Formula & Symmetry & System & Method & Remark & Calculated band gap [eV] & observed \\
\hline
M'-YTaO$_4$ & - & -1% biaxial strain in the (100) plane & GLLB-SC & - & 6.72 & unstrained YTaO4 (P2/c): band gap 5.1 eV (powder, absorption edge and luminescence excitation) \\
CrCuTe$_4$ & #10 & +3% biaxial strain in the (100) plane, other dimensions held & GGA-PBEsol & - & 0.00 & - \\
ZnAl2O4 spinel & Fd-3m & -3% biaxial strain in the (110) plane, other dimensions held & HSE & - & 6.38 & - \\
Ni3In2Bi & P-6m2 & - & HISS & - & 0.00 & - \\
BAl$_2$N$_3$ & #9 & +2% biaxial strain in the (100) plane & PBE0-1/3 & - & 5.54 & - \\
NiCu$_5$Sn$_2$ & #38 & - & r²SCAN & - & 0.00 & - \\
ordered In$_{0.8}$Ga$_{0.2}$P$_{0.6}$As$_{0.4}$ & #160 & +1.5% uniaxial strain along [11-20] & N12 & doubtful: the gap is so narrow that the bands may be crossed or inverted & 0.10 & - \\
SiP & #164 & +2% biaxial strain in the (0001) plane, other dimensions held & MGGAC & - & 1.14 & unstrained SiP (Cmc21): band gap 1.71 eV \\